Calculated properties

With PBE, we obtain for ordered Sr0.5Ba0.5HfO3 [No. 123] (ε_biax = +0.8% in the (110) plane) (remark: without LO-TO splitting) a highest zone-center phonon of 724 cm⁻¹.
With PET-OMat-S (machine-learned potential), we obtain for niccolite (nickel monoarsenide) (at a pressure of 7.5 GPa) (remark: without LO-TO splitting) a highest zone-center phonon of 307 cm⁻¹.
With MACE-MPA-0 (machine-learned potential), we obtain for InAlO3 [No. 160] (ε_biax = -2.25% in the (10-10) plane) (remark: without LO-TO splitting) a highest zone-center phonon of 654 cm⁻¹.
As measured, InN (F-43m) has a highest zone-centre phonon of 457 cm⁻¹ (film, Raman scattering). With PBEsol, we obtain for wurtzite InN [P63mc] (-1.5% biaxial strain in the (0001) plane) (remark: without LO-TO splitting) a highest zone-center phonon of 578 cm⁻¹.
With PET-OMat-S (machine-learned potential), we obtain for ordered AlSb0.5As0.5 [No. 160] (-2.4% biaxial strain in (0001), no Poisson relaxation) (remark: without LO-TO splitting) a highest zone-center phonon of 365 cm⁻¹.
With PET-MAD-S 1.6 (machine-learned potential), we obtain for NaYIr5Ag5 [No. 35] (remark: without LO-TO splitting) a highest zone-center phonon of 264 cm⁻¹.
Calculations on ordered Mg0.5Zn0.5Se0.5Te0.5 [No. 25] with PET-OMat-S (machine-learned potential) (remark: without LO-TO splitting) yield a highest zone-center phonon of 272 cm⁻¹.
In the lab, ZrGeO4 (I41/a) shows a highest zone-centre phonon of 802 cm⁻¹ (powder, Raman spectroscopy). Calculations on zirconium orthogermanate [No. 115] with MACE-MPA-0 (machine-learned potential) (remark: without LO-TO splitting) yield a highest zone-center phonon of 670 cm⁻¹.
Experimentally, CdO (rocksalt, Fm-3m) has a highest zone-centre phonon of 262 cm⁻¹ (infrared measurements). Calculations on cadmium monoxide [No. 136] with PBEsol (remark: without LO-TO splitting) yield a highest zone-center phonon of 489 cm⁻¹.
Calculations on Ga4Sb3Bi [P-4m2] with SevenNet-0+D3(BJ) (machine-learned potential) (remark: without LO-TO splitting) yield a highest zone-center phonon of 194 cm⁻¹.
Calculations on KBiTe2 [No. 166] (+1.6% biaxial strain in (0001), no Poisson relaxation) with PBE (remark: without LO-TO splitting) yield a highest zone-center phonon of 118 cm⁻¹.
Experiment gives Ge (Fd-3m) a highest zone-centre phonon of 300.7 cm⁻¹ (diamond, single crystal, 298 K, Raman scattering). Calculations on diamond-cubic Ge [Fd-3m] with LDA (remark: without LO-TO splitting) yield a highest zone-center phonon of 295 cm⁻¹.